Simulation summary

## BaCaMg (I4mm), -1% biaxial strain in the (110) plane
DFT-PBEsol results
volume: 39.0 Å³ per atom

## TaWS4 (P1)
r2SCAN+D3(BJ) results
volume: 18.5 Å³ per atom

## La2Zn2PSbO2 (P4mm, no. 99), +3% uniaxial strain along [100]
DFT-PBEsol results
volume: 19.2 Å³ per atom

## vanadium tetraphosphide (VP4) (C2/c, no. 15)
DFT (LDA) results
volume: 15.1 Å³ per atom

## AlBN2 (Cm, no. 8)
r2SCAN+rVV10 results
volume: 8.9 Å³ per atom

## Cs2Sn2Cl5I (Amm2), +2% biaxial strain in the (001) plane
hybrid DFT (HSE06) results
volume: 39.7 Å³ per atom

## elemental gallium (Ga) (R-3m, no. 166), at 1 GPa
hybrid DFT (HSE06) results
volume: 21.8 Å³ per atom
lab value: Ga (Cmcm) at ambient pressure: volume 18.68 Å³/atom (257 K, diffraction)

## PdSiS3 (C2/m, no. 12), -1.5% uniaxial strain along [010]
DFT (LDA) results
volume: 19.2 Å³ per atom